Rb2CdGeTe4 in I-42m, on the lattice of Cs2CdGeTe4 by CAM-B3LYP → theoretical band gap 4.23 eV
PdCN₂ in P6₃/mmc by HSEsol (remark: doubtful: a missing or small moment may come from starting with too little spin, or none) → theoretical band gap 0.00 eV
AgCu₂Pd in P4/mmm by HSE06 hybrid DFT → theoretical band gap 0.00 eV
NiCuO₂ in Pmmm, +1% uniaxial strain along [010], other dimensions held by HISS → theoretical band gap 0.00 eV; vs measured: NiCuO2 (phase not stated): band gap = 2.4 eV (sol-gel film on p-Si)
AlY₃La₄O₁₂ in P1̄, +2.4% biaxial strain in the (100) plane, other dimensions held by HSE06 hybrid DFT → theoretical band gap 5.78 eV
ZrCaO₃ in Amm2, on the lattice of PbZrO3 by M05-2X → theoretical band gap 8.08 eV
ordered Bi₂S₀.₅Se₀.₅Te₂ in R3m, -2% uniaxial strain along [11-20] by HSE06 hybrid DFT → theoretical band gap 0.51 eV
C₅₂H₆₂Si₂ in P1̄ by M05-2X → theoretical band gap 2.50 eV
AgTeO₃ in P2₁/m by EV93 → theoretical band gap 1.42 eV
Ag₂CO₃ in P2₁/m by evGW@r2SCAN → theoretical band gap 2.83 eV; vs measured: optical gap = 2.36 eV (from a Tauc plot for an indirect gap, at an unstated temperature, by diffuse reflectance, on a powder)
MgCo2BiO6 in R3, -3% biaxial strain in the (0001) plane, other dimensions held by DFT (PBEsol) → theoretical band gap 0.00 eV
Nb₂TaS₃Se₃ in P3m1 by rev-vdW-DF2 → theoretical band gap 0.00 eV
SnCaS₂ in P4/nmm, started as P21/m by r2SCAN meta-GGA → theoretical band gap 0.68 eV
L12 Pd₃Fe, spins alternating (001) planes by DFT-LDA → theoretical band gap 0.00 eV; vs measured: Pd3Fe (Pm-3m): band gap = 0 eV (a metal, no gap)
C₆N₄ in P2₁/c, at 6 GPa by rev-vdW-DF2 → theoretical band gap 1.47 eV
Ti₄Si₂CN in P3̄m1 by HSE12s → theoretical band gap 0.00 eV